DFT results

Na1 S1 Sb1 Te1 [Pmm2, orthorhombic]
functional: rVV10
mean atomic volume: 27.6 Å3/atom

B1 K1 O6 Si2 [P2₁2₁2₁, orthorhombic], uniaxial strain ε = +3% along [001]
functional: r2SCAN
mean atomic volume: 12.5 Å3/atom
expt.: unstrained B1 K1 O6 Si2 (P212121): volume = 12.23 Å³/atom (diffraction)

Hg1 Pb1 Se1 Te1 [P3m1, trigonal]
functional: LDA
mean atomic volume: 34.7 Å3/atom

Cr3 Si4 V1 [R3, rhombohedral], (0001) in-plane biaxial strain of +1.6%
functional: PET-OMat-S (machine-learned potential)
mean atomic volume: 12.7 Å3/atom